Calculated properties

| Formula | Symmetry | System | Theory | Remark | Result | expt. |
|---|---|---|---|---|---|---|
| intermetallic FeCoPd₄ | P2₁/m | - | DFT (r2SCAN) | - | average nearest-neighbor distance at the 12-coordinate Pd site 2.712 Å | - |
| intermetallic TaMo | Fd-3m | - | hybrid DFT (HSE06) | - | compression modulus 247 GPa | - |
| intermetallic Ir₂Ni | Cmcm | - | PBEsol+SOC | - | DOS within ~0.2 eV of E_F 1.185 states/eV per atom | - |
| intermetallic AgCd | Pm-3m | - | SCAN | - | DOS within ~0.2 eV of E_F 0.246 states/eV per atom; average Fermi velocity 15.70 10⁵ m/s | - |
| Ti₂VSSe₅ | P3m1 | [11-20], [1-100] shear strain component = +1.5% | OFR2 | - | DOS within ~0.2 eV of E_F 0.368 states/eV per atom; spin polarisation near the Fermi level 42.22 %; maximum local spin moment 1.228 μB | - |
| intermetallic LaIn₃ | Pm-3m | lattice parameters set to CaIn₃ values | PET-MAD-S 1.6 (machine-learned potential) | - | minimum optical phonon frequency ω_min at the Γ point (imaginary modes negative) 71.85 1/cm | - |
| C₄Cl₄S₃ | P-1 | +1.5% isotropic strain within the (001) plane | HSE06+D3 | - | volume per atom 23 Å³/atom | unstrained C4Cl4S3 (P-1): volume = 21.18 Å³/atom (180 K, diffraction) |
| intermetallic TaPd₂Ni | I4/mmm | - | DFT (LDA) | doubtful: it includes the strain energy of another functional's geometry | ΔE_f -0.5 eV per atom | - |
| NaHTe | P2₁/m | - | BEEF-vdW | - | volume per atom 25 Å³/atom | - |
| intermetallic V₂Cr₂Al₅ | Immm | +2% isotropic strain within the (001) plane | DFT (r2SCAN) | - | net magnetic moment μ 0.2 μB per atom | - |
| intermetallic Sr₂PtHg | R3m | - | DFT-PBEsol | - | DOS within ~0.2 eV of E_F 0.592 states/eV per atom | - |
| niobium subnitride | P4₂/mnm | - | hybrid DFT (HSE06) | doubtful: it includes the strain energy of another functional's geometry | ΔE_f -0.9 eV per atom | Nb2N (phase not stated): formation enthalpy = -246.9 kJ/mol (298 K) |